How well do first-principles methods describe ZnC4N2S4O8F12 (P21/c)?

Volume
- calculated, r2SCAN+rVV10: 12.33 Å³/atom
- lab: 13.41 Å³/atom (153 K, diffraction)